r2SCAN+D3(BJ) run on ordered MoSe1.5Te0.5 in No. 164 finished: E − E(P3m1 order, 6% unlike pairs) = 1.176 meV/atom
PET-MAD-S 1.6 (machine-learned potential) run on Al2GaInSb4 in No. 38 finished: θD^el = 234.9 K
DFT (PBE) run on HfSSe5Sn2, sheet, +0.5% uniaxial strain along the shortest lattice vector finished: lattice parameter a = 3.826 angstrom, lattice constant b = 19.90 angstrom, average nearest-neighbor distance ⟨dNN⟩ = 2.679 angstrom, distance between the outermost atomic planes = 3.219 angstrom, smallest first-neighbour distance of tin = 2.621 angstrom, longest Sn bond length in the first coordination shell = 2.781 angstrom
PET-OMat-S (machine-learned potential) run on HfSiO4 (hafnium(IV) silicate) in No. 65, -1.5% strain applied along the [001] axis (remark: without LO-TO splitting) finished: highest Γ-point phonon frequency = 837 1/cm; vs observed: unstrained HfSiO4 (I41/amd): highest zone-centre phonon 1022 cm⁻¹ (powder, Raman spectroscopy)
DFT (PBEsol) run on Ir2PtNiSi4 in Pm finished: formation enthalpy = -0.72 eV per atom
DFT (PBEsol) run on ScGaAl2N4 in Pm finished: computed band gap = 3.00 eV
PBE+U run on Ca2O6TiZr in No. 25 finished: computed minimum direct band gap = 3.539 eV
DFT (PBEsol) run on Al8C3Ge3 in No. 12 finished: mean first-shell distance ⟨R⟩ for the Ge site = 2.526 angstrom
DFT (PBEsol) run on w-BN in P63mc, -1.5% uniaxial strain along [0001] finished: electron effective mass m* = 0.40 m_e
DFT (PBE) run on beta-disodium disulfide, at a pressure of 2 GPa finished: volume = 21.1 A^3/atom; vs observed: NaS (R-3m) at ambient pressure: volume 26.23 Å³/atom (diffraction)
HSE06@PBE run on AlInO3 in No. 146, biaxial ε∥ = +1.5%, (0001) plane finished: computed band gap = 3.80 eV
DFT (PBEsol) run on RbAgO in I4/mmm, on the lattice of CsAgO finished: electron effective mass m* = 0.54 m_e